{"compound": "Ag2InSbSe4", "space_group": "Cmme", "method": "SevenNet-0 (machine-learned potential)", "Hill shear modulus [GPa]": 15.54, "E_Hill [GPa]": 42.58, "maximum phonon frequency at Γ (simulation cell) [cm⁻¹]": 157.8, "energy relative to the ordered I-4m2 structure [meV per atom]": 2.618, "ν_VRH": 0.370, "polycrystalline longitudinal elastic wave velocity vl [km/s]": 3.360}
{"compound": "InAlO3", "space_group": "R3c", "method": "SCAN", "average electron effective mass [m_e]": 0.31}
{"compound": "Mo2ReSSe5", "space_group": "Cm", "method": "r2SCAN+D3(BJ)", "calculated band gap [eV]": 0.00}
{"compound": "C4H8N10O8", "space_group": "P-1", "method": "r2SCAN+rVV10", "remark": "doubtful", "hole effective mass mh* harmonically averaged over directions [m_e]": 5.979}
{"compound": "Ba3IrO6", "space_group": "C2/m", "method": "SCAN", "net spin moment [μB per atom]": 0.00}
{"compound": "KCd4Bi3", "space_group": "P4/mmm", "method": "r²SCAN", "density [g/cm^3]": 7.116, "mean nearest-neighbour (NN) spacing [angstrom]": 3.105, "a-axis length [angstrom]": 4.794, "unit-cell parameter c [angstrom]": 11.33, "mean distance between the potassium site and the 20 closest atoms [angstrom]": 4.293}
{"compound": "O'3-NaNiO2", "space_group": "C2/m", "method": "r²SCAN", "cell volume per atom [Å³ per atom]": 9.7, "expt.": "volume = 9.98 Å³/atom (diffraction)"}
{"compound": "AgAl", "space_group": "Cmmm", "method": "GGA-PBEsol", "remark": "doubtful", "near-Fermi-level density of states (DOS, window half-width ≈ 0.2 eV) [states/eV per atom]": 0.343}
{"compound": "SrBiFeNbO6", "space_group": "R3", "method": "HSE", "net spin moment [μB per atom]": 0.40}
{"compound": "RbNdS2", "space_group": "R-3m", "system": "+1.5% shear deformation between [0001] and [11-20]", "method": "HSE", "largest atomic spin magnetic moment [μ_B]": 2.852}
{"compound": "CaZnAs", "space_group": "C2/m", "method": "LDA", "cell volume per atom [Å³ per atom]": 21.2}
{"compound": "ordered Sr0.5Ca0.5AuPb", "space_group": "P-3m1", "method": "GGA-PBEsol", "near-Fermi-level density of states (DOS, window half-width ≈ 0.2 eV) [states/eV per atom]": 0.295}
{"compound": "RbKAgP", "space_group": "P21/m", "method": "SevenNet-l3i5 (machine-learned potential)", "bulk modulus [GPa]": 16}
{"compound": "In2Si", "space_group": "Fm-3m", "method": "WC", "lowest zone-center optical phonon frequency (negative if imaginary) [cm⁻¹]": 106.9}
{"compound": "ordered Hg0.4Zn0.6Se0.4S0.2Te0.4", "space_group": "P1", "system": "Cm atomic arrangement with 54% mixed pairs", "method": "HSE", "remark": "doubtful: it includes the strain energy of another functional's geometry", "energy per atom referenced to the Cm-ordered phase with 46% unlike pairs [meV per atom]": 0.949}
{"compound": "TiPt2Si6", "space_group": "P-3m1", "method": "GGA-PBEsol", "near-Fermi-level density of states (DOS, window half-width ≈ 0.2 eV) [states/eV per atom]": 0.434}
{"compound": "WInO4", "space_group": "P-3m1", "system": "-3% biaxial strain in the (10-10) plane", "method": "HSE", "calculated minimum direct band gap [eV]": 4.747, "energy difference ΔE with respect to the unstrained lattice [meV per atom]": 6.667, "⟨σ∥⟩ (tension positive) [GPa]": -1.717}
{"compound": "Bi", "space_group": "I4/mmm", "method": "r²SCAN", "near-Fermi-level density of states (DOS, window half-width ≈ 0.2 eV) [states/eV per atom]": 0.639, "mean Fermi velocity ⟨vF⟩ [10⁵ m/s]": 13.84}
{"compound": "InSiO3", "space_group": "P-31m", "method": "mTASK", "average electron effective mass [m_e]": 0.39}
{"compound": "Nb2ReSe4Te2", "space_group": "P3m1", "method": "r2SCAN+rVV10", "cell volume per atom [Å³ per atom]": 23.9}
{"compound": "Pt4Cu3Ag2", "space_group": "Imm2", "method": "PET-OMat-S (machine-learned potential)", "formation enthalpy [eV/atom]": -0.02}
{"compound": "ordered SnSe0.75Te0.25", "space_group": "Cmmm", "system": "-2.4% (010) biaxial strain", "method": "r²SCAN", "a-axis length [angstrom]": 8.428, "lattice constant b [angstrom]": 12.26, "unit-cell parameter c [angstrom]": 4.215, "density [g/cm^3]": 6.402, "mean nearest-neighbour (NN) spacing [angstrom]": 2.963, "minimum distance from Se to its nearest neighbors [angstrom]": 2.910}
{"compound": "Cr2Fe5Pd3", "space_group": "P2/m", "system": "+3.38% shear deformation between [001] and [010]", "method": "r²SCAN", "shear stress τ [GPa]": 2.410}
{"compound": "rutile-type PdF2", "method": "PBEsol+SOC", "remark": "doubtful: a missing or small moment may come from starting with too little spin, or none", "near-Fermi-level density of states (DOS, window half-width ≈ 0.2 eV) [states/eV per atom]": 0.821}
{"compound": "AgNi2VS4", "space_group": "P-42m", "method": "r²SCAN", "near-Fermi-level density of states (DOS, window half-width ≈ 0.2 eV) [states/eV per atom]": 0.551, "spin polarization P close to the Fermi level [%]": -94.59, "largest atomic spin magnetic moment [μ_B]": 0.710}
{"compound": "ordered Sr3As1.5P0.5", "space_group": "Cm", "method": "r2SCAN0", "calculated band gap [eV]": 1.92}
{"compound": "ordered Ge0.5Sn0.5O2", "space_group": "C2", "system": "P = 2.5 GPa", "method": "GGA-PBEsol", "cell volume per atom [Å³ per atom]": 14.5}
{"compound": "Ru2BiO6", "space_group": "P-31m", "system": "+3% biaxial strain in the (0001) plane", "method": "OFR2", "energy difference ΔE with respect to the unstrained lattice [meV per atom]": 15.43, "⟨σ∥⟩ (tension positive) [GPa]": 6.887}
{"compound": "SnPbGe4Si10", "space_group": "Amm2", "system": "+1.5% biaxial strain in the (010) plane", "method": "GLLB-SC", "calculated band gap [eV]": 0.57}
{"compound": "Sn2MnTe4", "space_group": "C2/m", "system": "parallel spin alignment", "method": "LDA", "cell volume per atom [Å³ per atom]": 28.3}
{"compound": "WS3", "space_group": "Pbcn", "system": "P = 1 GPa", "method": "DD-r2SCANH", "calculated minimum direct band gap [eV]": 1.264}
{"compound": "Sc4P2SbAsO16", "space_group": "Immm", "system": "-1.2% uniaxial strain along [010]", "method": "GGA-PBEsol", "cell volume per atom [Å³ per atom]": 10.3}